Simulation summary

Formula, Space group, experiment, Method, Volume per atom [Å³/atom]
yttrium hypocarbide, "Fd-3m, no. 227", Y2C (R-3m): volume = 22.71 Å³/atom (diffraction), r²SCAN+rVV10, 22.8